Simulation summary

[r²SCAN+rVV10] MgIn3SnP5 (P1): calculated band gap = 1.33 eV
[r2SCAN meta-GGA] spinel Mg2SiO4: calculated band gap = 5.96 eV [lab value: Mg2SiO4 (forsterite, Pnma): band gap 7.8 eV]
[r²SCAN+rVV10] SrZrSe3 (Pnma): calculated band gap = 0.39 eV
[HSE06 hybrid DFT] Bi2MgO6 (P42/mnm): calculated band gap = 1.09 eV [lab value: band gap 1.66 eV (trirutile, powder, UV-Vis diffuse reflectance)]
[r²SCANh] AuAl5S8 (F-43m): calculated band gap = 2.24 eV
[r²SCAN+rVV10] MgAlSbTe (Pmn21): calculated band gap = 1.99 eV
[r2SCAN meta-GGA] MgBe7O8 (P3m1): calculated band gap = 7.45 eV
[DFT (PBEsol)] CuAl4 (I4/mmm): calculated band gap = 0.00 eV